Computed values

MgLa$_{2}$Ge$_{3}$Si$_{3}$ (Amm2, orthorhombic), at the lattice parameters of La$_{2}$AgGe$_{3}$Si$_{3}$ by revPBE => N(E) within ~0.2 eV of E$_{F}$ 0.341 states/eV per atom
HgAg$_{5}$SbO$_{6}$ (P$\bar{3}$1c, trigonal), (11$\bar{2}$0) in-plane biaxial strain of -2.4% by DFT (PBE) => atomic volume 14.8 Å3/atom
Hg2Cd2S3Se (P3m1) by SevenNet-l3i5 (machine-learned potential) => C44 12.37 GPa, Poisson's ratio (Voigt–Reuss–Hill average) 0.367, v$_{L}$ (polycrystal) 3.369 km s⁻¹, polycrystalline shear wave velocity 1.545 km s⁻¹, Debye temperature from elastic wave velocities 171.5 K
cubic LaTiO3 (Pm-3m), -1.2% biaxial strain in the (001) plane by r2SCAN meta-GGA => N(E) within ~0.2 eV of E$_{F}$ 0.397 states/eV per atom, total energy per atom referenced to zero strain 3.768 meV/atom, average of the two in-plane principal stresses (tension taken as positive) -4.365 GPa
Li2Au3Cl6 (C2/m), at 3 GPa by DFT (PBE) (remark: doubtful) => N(E) within ~0.4 eV of E$_{F}$ 0.349 states/eV per atom
GeSi$_{2}$O$_{6}$ (C2, monoclinic), under uniaxial strain of +1.6% in the [100] direction by HSE03 => calculated E$_{gap}$ 6.35 eV
8H-SiC, under uniaxial strain of -0.75% in the [11$\bar{2}$0] direction by MACE-MPA-0+D3(BJ) (machine-learned potential) => atomic volume 10.3 Å3/atom [measured: unstrained SiC (8-layer polytype, P63mc): volume 10.34 Å³/atom (diffraction)]
CsRbPtCl6 (F-43m), at 4 GPa by DFT (PBEsol) (remark: without LO-TO splitting) => maximum zone-center phonon frequency (no LO-TO splitting) 354 1/cm
ZnCd$_{2}$Se$_{3}$ (P3m1, trigonal) by DFT (PBE) => atomic volume 27.7 Å3/atom
GaAl5N6 (P31m), -1% biaxial strain in the (11-20) plane by SevenNet-l3i5 (machine-learned potential) => total energy per atom referenced to zero strain 2.578 meV/atom, average of the two in-plane principal stresses (tension taken as positive) -3.852 GPa
Li4RuCoO6 (C2) by PBE+U => enthalpy of formation -1.91 eV per atom
SnTiSr$_{2}$O$_{6}$ (I4/m, tetragonal), P = 6 GPa by DFT (PBE) (remark: without LO-TO splitting) => maximum zone-center phonon frequency (no LO-TO splitting) 793 1/cm